Computed values

Formula, Symmetry, Case, Method, Remark, Result, experimental value
PdCd7, Pmm2, -, DFT-PBE, -, volume 20.6 Å3/atom, -
Co5Pd4Fe2Mn, Pmm2, -, DFT-PBEsol, -, mean density of states in a window of roughly ±0.4 eV centred on EF 1.019 states/eV per atom; near-EF spin polarization -34.91 %; max. atomic spin moment ms 2.991 μB, -
Re2W2Se7Te, Pm, +3% strain applied along the [100] axis, PBE+D3(BJ), -, a 5.989 Å; lattice parameter b 3.221 Å; c 12.87 Å; ρ_calc 9.502 g/cm3; mean nearest-neighbour (NN) spacing 2.538 Å; shortest bond length from Se to its first coordination sphere 2.479 Å, -
PtTi4Si3, Pm, -, DFT-PBEsol, doubtful: it includes the strain energy of another functional's geometry, formation energy -0.77 eV atom⁻¹, -
CdSnSi2O6, C2/c, +1.2% biaxial strain in the (001) plane, SevenNet-l3i5 (machine-learned potential), -, volume 13.6 Å3/atom, -
Hf3TaFe8, P3m1, -, DFT-PBE, -, volume 13.8 Å3/atom, -
CaNi4O8, R-3m, -, DFT (LDA), -, max. atomic spin moment ms 1.297 μB, -
ordered InTe0.5S0.5, Fmmm, -, DFT-PBE, -, volume 31.1 Å3/atom, -
GaInSc2Se6, P-3m1, -, DFT-PBE, -, formation energy -0.89 eV atom⁻¹, -
Ga3GdO6, Cm, -, rSCAN, doubtful: it includes the strain energy of another functional's geometry, formation energy -2.45 eV atom⁻¹, -
GeSi4, R3m, -0.75% uniaxial strain along [11-20], CHGNet 0.3.0 (machine-learned potential), -, volume 21.0 Å3/atom, -
Al2Ga2N2AsP, P2, +1% isotropic strain within the (001) plane, DFT-r2SCAN, -, maximum distance from P to its first-shell neighbors 2.321 Å; strain perpendicular to the (001) plane -0.900 %, -
Nb2LiNaO6, R3, +0.5% isotropic strain within the (0001) plane, DFT-PBE, "doubtful: the k-points may have missed a band edge, or a crossing of bands", electron band mass 1.26 mₑ, -
BiCuF4, R-3m, -, TPSS, doubtful, directionally averaged hole effective mass (harmonic mean) 6.734 mₑ, -
Al2CuRu, Cmmm, -, DFT-PBEsol, -, computed bandgap 0.00 eV, -
PtNi, R-3m, at a pressure of 1.5 GPa, DFT-r2SCAN, -, mean density of states in a window of roughly ±0.2 eV centred on EF 0.678 states/eV per atom; ⟨vF⟩ 5.253 10⁵ m/s; near-EF spin polarization -49.67 %; max. atomic spin moment ms 0.934 μB, "Ni0.5Pt0.5 (alloy, Fm-3m) at ambient pressure: ordered moment 0.28 μB (for Ni, magnetic diffuse neutron scattering)"
Zr2LaNaO6, Imm2, "uniaxial strain ∥ [010]: +2%, transverse dimensions constant", HSE06@PBE, -, computed lowest direct bandgap 5.851 eV, -
InAgCs2Cl6 double perovskite, Fm-3m, +1% strain applied along the [111] axis, DFT-PBEsol, -, frequency of the lowest Γ-point optical mode (negative values denote imaginary frequencies) 33.57 cm-1, -
Ga3InN2Sb2, Cm, -, SCAN, doubtful: it includes the strain energy of another functional's geometry, formation energy -0.02 eV atom⁻¹, -
Co4GeP8, I4_1/a, -, DFT-PBE, -, volume 14.6 Å3/atom, -
paraelectric NbLiO3, -, +3% isotropic strain within the (0001) plane, PET-OMAD-S (machine-learned potential), -, total energy per atom referenced to zero strain 14.19 meV per atom; mean in-plane normal stress in the tension-positive convention 6.793 GPa, -
TiNi6Ir2Si3, Pm, -, DFT-r2SCAN, -, mean density of states in a window of roughly ±0.4 eV centred on EF 0.445 states/eV per atom, -
GeSi2N4, Pm, -3% strain applied along the [001] axis, HSE06@PBE, -, computed bandgap 4.84 eV, -
VSrO3, Pm-3m, in the unit cell of SrMoO3, revTPSS, -, mean density of states in a window of roughly ±0.2 eV centred on EF 0.354 states/eV per atom; near-EF spin polarization 87.34 %; max. atomic spin moment ms 0.981 μB, -